First-principles data

In$_4$Sb$_3$As [P-43m, No. 215] was studied in DFT (PBE), where its bulk modulus equals 39 GPa. the lanthanum gallium bismuth oxide LaGaBi$_2$O$_6$ [R3, No. 146] was studied in MACE-MPA-0+D3(BJ) (machine-learned potential), where its bulk modulus equals 107 GPa. the tin platinum sulfide SnPt$_2$S$_6$ [P-31m, No. 162] was studied in PBE+D3(BJ), where its bulk modulus equals 41 GPa. Within PET-OMat-S (machine-learned potential), Cu$_2$OSe [C2, No. 5] is found to have a bulk modulus of 89 GPa. Within DFT (PBEsol), LaYTa2O8 [C2] is found to have a bulk modulus of 152 GPa. In2GaAlO6 [R3] was studied in MACE-MPA-0 (machine-learned potential), where its bulk modulus equals 168 GPa. Within MACE-MPA-0 (machine-learned potential), Cd2SiMoO7 [Cm] is found to have a bulk modulus of 87 GPa. the yttrium scandium gallium nitride YSc$_2$GaN$_4$ [P4/mmm, No. 123] (at the lattice parameters of YSc$_2$InN$_4$) was studied in MACE-MPA-0 (machine-learned potential), where its bulk modulus equals 141 GPa. Within GFN1-xTB (tight binding), In$_5$NP$_4$ [R3m, No. 160] is found to have a bulk modulus of 66 GPa. CdTi$_4$P$_4$S [I4/mmm, No. 139] was studied in MACE-MPA-0 (machine-learned potential), where its bulk modulus equals 64 GPa. the tungsten molybdenum selenide WMoSe$_4$ [P-3m1, No. 164] was studied in GFN1-xTB (tight binding), where its bulk modulus equals 50 GPa. ScIn3 [Pm-3m] (on the lattice of LaIn3) was studied in DFT (PBEsol), where its bulk modulus equals 27 GPa. α-Sn [Fd-3m] was studied in WC, where its bulk modulus equals 42 GPa. Experiment gives it a bulk modulus of 42.6 GPa (α (diamond cubic)). WSeO$_6$ [Fm-3m, No. 225] was studied in MACE-MPA-0 (machine-learned potential), where its bulk modulus equals 176 GPa. Hg$_3$Zn$_3$S$_5$Te [P3m1, No. 156] was studied in Stillinger-Weber (force field), where its bulk modulus equals 88 GPa. Within DFT (PBEsol), ZrZn$_3$ intermetallic [Pm-3m, No. 221] is found to have a bulk modulus of 109 GPa. Ge$_4$C [I-4m2, No. 119] was studied in PET-OMat-S (machine-learned potential), where its bulk modulus equals 84 GPa. Within GFN1-xTB (tight binding), In$_4$GaP$_4$As [Imm2, No. 44] is found to have a bulk modulus of 67 GPa. the indium gallium selenide In$_5$Ga$_3$Se$_8$ [P3m1, No. 156] was studied in PET-OMAD-S+D3(BJ) (machine-learned potential), where its bulk modulus equals 37 GPa. Within GFN1-xTB (tight binding), the cobalt palladium silicide Co$_3$PdSi$_4$ [R3, No. 146] is found to have a bulk modulus of 163 GPa. Within MACE-MPA-0 (machine-learned potential), rocksalt iron mononitride (remark: not the ground state) is found to have a bulk modulus of 86 GPa. When FeN (P63/mmc) is measured, the bulk modulus is 185 GPa (single crystal, single-crystal synchrotron XRD in a diamond anvil cell). Fe$_2$Ga$_3$Al$_3$ intermetallic [P2/m, No. 10] was studied in PET-OMat-S (machine-learned potential), where its bulk modulus equals 110 GPa. Within SevenNet-0 (machine-learned potential), CdZnSn2O6 [R3] is found to have a bulk modulus of 132 GPa. Within PET-MAD-S 1.6 (machine-learned potential), rock-salt InN [Fm-3m] (on the lattice of ScN) is found to have a bulk modulus of 326 GPa. Measurements on unstrained InN (rocksalt, Fm-3m) find a bulk modulus of 170 GPa.